Calculated properties

* ZnTe [F-43m]: DFT-r2SCAN ρ 5.609 g/cm^3, mean NN distance 2.647 Å, unit-cell edge length a 6.114 Å, average distance between Zn and its 4 nearest neighbours 2.647 Å; vs measured: density = 5.51 g/cm³ (cubic, 298 K), a = 6.09 Å (zincblende, 300 K)
* AlGa₂ScN₄ [P2/m, monoclinic]: DFT-PBEsol (remark: doubtful: two programs disagree under PBEsol) static k value 46.1
* AlIn₃P₂Sb₂ [Pmm2, orthorhombic]: DFT-HSE06 computed smallest direct gap 0.788 eV
* InZnPS [R3m, rhombohedral], lattice parameters set to ZnGaPS values: DFT-PBEsol (remark: doubtful) static k value 10.5
* Bi₂Au₂O₂SSe [P4mm, tetragonal]: rVV10 lowest zone-centre optic mode frequency (negative when imaginary) -112.4 cm^-1
* W₄Se₅STe₂ [P1, triclinic]: r2SCAN+D3(BJ) average distance between Se and its 3 nearest neighbours 2.535 Å
* CdMgSe₂ [Cm, monoclinic], external pressure of 1 GPa: DFT-r2SCAN static k value 7.9
* In₂SrI₄ [C2/m, monoclinic]: DFT-HSE06 average volume per atom 46.7 Å³/atom
* Ga₂Se₂Te [I4₁md, tetragonal], +0.5% uniaxial deformation along [001]: B3PW91 computed band gap 2.92 eV
* Mg6CuAg [I4/mmm]: r2SCAN+rVV10 (remark: doubtful: it includes the strain energy of another functional's geometry) ΔHf -0.05 eV atom⁻¹
* hexagonal TiB₂: TM ΔHf -1.14 eV atom⁻¹; vs measured: formation enthalpy = -315.9 kJ/mol, or -1.091 eV/atom (hexagonal, 298 K)
* Pd₃Eu₂ [Immm, orthorhombic]: DFT-HSE06 total magnetic moment per atom 2.84 Bohr magnetons per atom
* NbTiSi₄ [F222, orthorhombic]: rev-vdW-DF2 mean density of states in a window of roughly ±0.2 eV centred on EF 0.268 states/eV per atom
* CuPd₂Mg [P4/mmm, tetragonal]: DFT-PBEsol mean density of states in a window of roughly ±0.2 eV centred on EF 0.217 states/eV per atom, average vF 7.778 10⁵ m/s, polycrystalline shear modulus in the Voigt-Reuss-Hill approximation 55.37 GPa, VRH Young's modulus 146.4 GPa, elastic modulus C11 170.3 GPa, elastic modulus C12 127.2 GPa
* Ti₄SiGe₃Te₄ [I-42m, tetragonal]: MACE-MPA-0 (machine-learned potential) average volume per atom 19.2 Å³/atom
* hexagonal Gd2O3 [P-3m1]: DFT (LDA) total magnetic moment per atom 2.80 Bohr magnetons per atom
* AuWTi [P-3m1, trigonal]: DFT (LDA) average volume per atom 15.7 Å³/atom
* Au₄YMg₃ [P4/mmm, tetragonal]: PET-OMAD-S (machine-learned potential) polycrystalline shear modulus in the Voigt-Reuss-Hill approximation 28.84 GPa, VRH Young's modulus 77.88 GPa, elastic modulus C11 133.1 GPa, elastic modulus C12 46.97 GPa, elastic modulus C13 76.52 GPa, elastic modulus C33 113.5 GPa
* In₄AsPBi₂ [I-4, tetragonal]: N12 lowest zone-centre optic mode frequency (negative when imaginary) 34.64 cm^-1
* RhCo7 [Fm-3m]: rSCAN total magnetic moment per atom 1.76 Bohr magnetons per atom
* ZnCaSrTe₃ [Cmcm, orthorhombic]: DFT-r2SCAN hole effective mass (harmonic mean over directions) 0.413 m₀, highest Γ-point phonon frequency of the simulation cell 200.5 cm^-1
* La₃NOS₂ [C2/m, monoclinic], strained +2.25% in shear between [100] and [010]: MS-PBEl computed band gap 2.29 eV
* Al₃Os₂Mn [Cmmm, orthorhombic], lattice parameters set to MnFe₂Al₃ values: DFT-r2SCAN mean NN distance 2.599 Å, average distance from the Os site to its 12 nearest neighbors 2.657 Å
* MgZnSi [F-43m]: GAM (remark: without LO-TO splitting) maximum zone-center phonon frequency (no LO-TO splitting) 259 cm^-1
* PtK₂S₂ [Cmc2₁, orthorhombic], external pressure of 4 GPa: DFT-PBEsol average volume per atom 22.3 Å³/atom; vs measured: PtK2S2 (Immm) at ambient pressure: volume = 23.82 Å³/atom (diffraction)
* AcLa₂Na₃Te₆ [C2/m, monoclinic]: DD-r2SCANH computed band gap 2.64 eV
* ScLu₃S₃O₄ [Amm2, orthorhombic]: DFT-PBEsol static k value 20.7
* MgBa₃O [Pm-3m, cubic], (001) plane strained biaxially by +2%: DFT-r2SCAN average volume per atom 35.5 Å³/atom
* Zn₃CdMgTe₅ [R3m, rhombohedral]: DFT-PBEsol lowest zone-centre optic mode frequency (negative when imaginary) 23.05 cm^-1
* B6P2AsSb3 [P3m1], -1.6% biaxial strain in the (10-10) plane: PET-MAD-S 1.6 (machine-learned potential) lowest zone-centre optic mode frequency (negative when imaginary) 64.93 cm^-1
* Hf₂N₂Se [P-3m1, trigonal]: LAK (remark: doubtful: it includes the strain energy of another functional's geometry) ΔHf -1.85 eV atom⁻¹
* NiCo2GeSi2 [P4mm], on the lattice of RuCo2GeSi2: DFT-r2SCAN total magnetic moment per atom 0.29 Bohr magnetons per atom